Computed values

| formula | space group | case | experiment | theory | remark | result |
|---|---|---|---|---|---|---|
| Ta3Si5 | P4/mmm | on the lattice of Ta3Ge5 | - | r²SCAN | - | nearest-neighbor distance averaged over all atoms 2.813 angstrom; ⟨d⟩ from the Si site to its 12 NNs 2.887 angstrom |
| ordered Zr0.5Ti0.5Si2 | F222 | -0.8% biaxial strain in the (010) plane | - | r²SCAN | - | maximum distance from Si to its first-shell neighbors 3.309 angstrom; perpendicular strain ε⊥ along the (010) normal 0.192 % |
| ordered WS0.75Se1.25 | P3m1 | - | - | revTPSS | - | directional harmonic mean hole mass ⟨1/mh*⟩⁻¹ 0.833 mₑ |
| CdKCl3 | Pm-3m | - | - | HSE06@PBE | - | theoretical Eg^dir 4.039 eV |
| Al2YLaO6 | R32 | - | - | GGA-PBEsol | without LO-TO splitting | highest optical phonon frequency at Γ 752 cm^-1 |
| FeSi | P6/mmm | - | FeSi (P213): formation enthalpy -19.2 kcal/mol (298 K, listed as formation energy) | revPBE | doubtful: it includes the strain energy of another functional's geometry | heat of formation -0.3 eV/atom |
| ordered Cd0.5Zn0.5S | R3m | -0.5% biaxial strain in the (10-10) plane | - | PET-OMat-S (machine-learned potential) | - | wavenumber of the lowest-lying optical phonon at the Brillouin zone centre (negative if imaginary) 53.74 cm^-1 |
| SnHg3Hf4O12 | Im-3 | - | - | MACE-MPA-0 (machine-learned potential) | - | atomic volume 13 A^3/atom |
| Ni6Co3FeMn2 | Pmm2 | +1.6% biaxial strain in the (001) plane, other dimensions held | - | GGA-PBE | - | D(E) averaged from about 0.4 eV below to about 0.4 eV above EF 1.083 states/eV per atom; degree of spin polarisation around EF -26.02 %; largest single-site spin moment (m_max) 3.183 μB; strain-induced change in total energy 6.268 meV/atom; average in-plane normal stress (+ tensile, − compressive) 5.572 GPa |
| ordered W0.75Mo0.25SeTe | Pmm2 | - | - | rev-vdW-DF2 | - | me* 0.60 mₑ |
| Rb2CdHfSe4 | P-6m2 | -0.75% biaxial strain in the (0001) plane | - | GGA-PBE | - | atomic volume 36 A^3/atom |
| rock-salt TiN | Fm-3m | +0.75% biaxial strain in the (001) plane | unstrained TiN (Fm-3m): volume 9.49 Å³/atom (diffraction) | MEAM (force field) | - | atomic volume 10 A^3/atom |